Simulation summary

compound  symmetry  case  theory  remark  result  experimental value
Ti14Mg5Li3Si2O32  P1, No. 1  -  r2SCAN+U  -  net spin moment 0.00 μ_B/atom  -
Li2H4TeO6  C2/c, No. 15  -  r2SCAN+rVV10  -  bulk modulus K 56 GPa  -
ScTaN  P4/nmm  (001) surface, slab: large  RPBE  -  RPBE adsorption energy of O -1.11 eV  -
In2CaTe2  R-3m, No. 166  -  r2SCAN+rVV10  -  crystal density 5.45 g/cm3; energy above the lowest-energy combination of other phases 56 meV/atom; cohesive energy 3.38 eV atom⁻¹  -
Li4OCl2  I4/mmm, No. 139  -  DFT (r2SCAN)  -  elastic shear modulus 29 GPa; Young's modulus E 72 GPa  -
β-gallium(II) sulfide  P6_3/mmc, No. 194  -  G₀W₀@r2SCAN  -  calculated G₀W₀ gap 2.77 eV  band gap = 2.4 eV (approximate)
Mn9Li4O20  P-1, No. 2  -  r2SCAN+U  -  elastic shear modulus 52 GPa; Young's modulus E 129 GPa  -
Sn3In2Mg3As8  P-42m, No. 111  -  r2SCAN+rVV10  -  V/N 27.6 A^3/atom  -
Cd2Ca6As2S5  R-3m, No. 166  (10-17) slab  DFT (r2SCAN)  perhaps lowered by a distortion  surface energy σ 0.74 J/m²  -
WLa2O6  I4_1/acd, No. 142  -  DFT (r2SCAN)  -  V/N 15.0 A^3/atom  WLa2O6 (Pmn21): volume = 15.04 Å³/atom (298 K, diffraction)
Zn2TiON2  Cmc21  -  hybrid DFT (HSE06)  -  calculated minimum direct band gap 2.46 eV; crystal density 5.06 g/cm3; energy above the lowest-energy combination of other phases 72 meV/atom  -
Nb2O2F3  C2/c, No. 15  -  r2SCAN+rVV10  -  V/N 12.7 A^3/atom  volume = 12.79 Å³/atom (296 K, diffraction)